Computed values

Calculations on Ga2NP (R3m) with PBEsol yield a cell volume per atom of 15.5 Å^3/atom.

With HISS, we obtain for ordered W0.5Mo0.5Pt (Pmmm) a cell volume per atom of 14.9 Å^3/atom.

With PBEsol, we obtain for Pb2Sn2SeSTe2 (P2/m) a cell volume per atom of 29.0 Å^3/atom.

Calculations on Pb3SnS4 (R-3m) with HSE06 yield a cell volume per atom of 26.1 Å^3/atom.

Calculations on ordered InP0.75As0.25 (R-3m) with PBEsol yield a cell volume per atom of 20.9 Å^3/atom.

With PBEsol, we obtain for MgGeN2 (R-3m) (-1.5% biaxial strain in the (10-10) plane) a cell volume per atom of 9.3 Å^3/atom.

Calculations on yttrium hafnium nitride (YHf2N3) (P-3m1) (-1% uniaxial strain along [0001]) with SevenNet-0 (machine-learned potential) yield a cell volume per atom of 12.5 Å^3/atom.

Calculations on indium gold antimonide (In3AuSb4) (I-42m) with MS-PBEl yield a cell volume per atom of 33.7 Å^3/atom.

Calculations on BaMg2O3 (Immm) with r2SCAN yield a cell volume per atom of 13.2 Å^3/atom.

With HSE12s, we obtain for the Li-Sc-Cu-Al compound LiScCuAl (F-43m) a cell volume per atom of 15.4 Å^3/atom.

With HSE03, we obtain for Sc4PSe3 (Pm-3m) (+2% biaxial strain in the (111) plane) a cell volume per atom of 20.1 Å^3/atom.

Calculations on the Sr-Cd-Sn compound SrCdSn (P6_3mc) with r2SCAN yield a cell volume per atom of 29.3 Å^3/atom.

With LDA, we obtain for Sc2SbTe (R-3m) a cell volume per atom of 23.8 Å^3/atom.

With r2SCAN, we obtain for Zn3MgSe3Te (Pmm2) a cell volume per atom of 25.0 Å^3/atom.

Calculations on cubic Laves phase Ni2Zr with vdW-DF-cx yield a cell volume per atom of 13.5 Å^3/atom. As measured, it has a volume of 13.84 Å³/atom (diffraction).

With LDA, we obtain for the Ga-Sn compound GaSn2 (C2/m) a cell volume per atom of 23.4 Å^3/atom.

Calculations on D022 Ni3Mo with MACE-MPA-0 (machine-learned potential) yield a cell volume per atom of 12.0 Å^3/atom. Experimentally, Ni3Mo (Pmmn) has a volume of 11.90 Å³/atom (diffraction).

With LDA, we obtain for InAl3O4Cl4 (Fmm2) a cell volume per atom of 15.4 Å^3/atom.

Calculations on anti-CdI2-type Ti2O with rVV10 yield a cell volume per atom of 12.4 Å^3/atom.

Calculations on AlGaZnS2O2 (C2) with r2SCAN yield a cell volume per atom of 16.4 Å^3/atom.

With HSE12, we obtain for yttrium scandium indium nitride (YSc2InN) (P4/mmm) (-0.75% uniaxial strain along [110]) a cell volume per atom of 19.0 Å^3/atom.

With HSE06, we obtain for the V-Pd-Au compound VPd2Au (P4/mmm) (-1.5% uniaxial strain along [100]) a cell volume per atom of 15.0 Å^3/atom.

With HSE06, we obtain for ordered Cd0.5Zn0.5Te (Pmm2) a cell volume per atom of 32.1 Å^3/atom.

With optB88-vdW, we obtain for CaHOF (R3m) a cell volume per atom of 13.9 Å^3/atom.